crystal  space group  system  functional  remark  magnetization M [μ_B/atom]  experimental value
Pd<sub>5</sub>CrTe  P4/mmm  -  MVS  -  0.00  -
NiPd<sub>2</sub>  I4/mmm  ↑↓↑↓ spin stacking of (001) planes  HSE03  doubtful: the run may have ended in a false, metastable or unconverged electronic or spin state  0.00  -
H<sub>6</sub>MnO<sub>3</sub>F<sub>3</sub>  R3m  -  PBEsol  -  0.31  -
Re<sub>2</sub>MnO<sub>8</sub>  P-3m1  (0001) plane strained biaxially by +1.5%  OFR2  not the ground state  0.45  -
GaZnRu<sub>2</sub>Cr  Pmmn  -  BEEF-vdW  -  0.23  -
Cu<sub>2</sub>Ni<sub>3</sub>Co<sub>3</sub>  Pmn2<sub>1</sub>  -  r2SCAN  -  0.91  -
Mn7Ge  Fm-3m  -  LDA (VWN)  -  2.57  -
CuF<sub>3</sub>  C2/m  [010]–[001] shear strain: +3%  rev-vdW-DF2  -  0.50  -
Ni<sub>2</sub>RhCr  I-4m2  -  PBEsol  -  0.00  -
CoBaSeSO<sub>8</sub>  Cm  UUD spin structure  PBE0  -  0.08  -
TaTiO<sub>4</sub>  I-4m2  +1.6% biaxial (001) strain at constant perpendicular cell length  PBEsol  -  0.12  -
PuSi  Pnma  -  PBEsol+SOC  -  2.58  saturation moment per atom = 0.165 μB (saturation magnetisation)